Calculations on delafossite copper aluminum oxide in #166 with PBE+U yield a volume of 10.4 Å3/atom. When it is measured, the volume is 10.04 Å³/atom (diffraction).

With PBE, we obtain for B1 hafnium carbide (-0.5% biaxial strain in the (110) plane) a volume of 12.5 Å3/atom.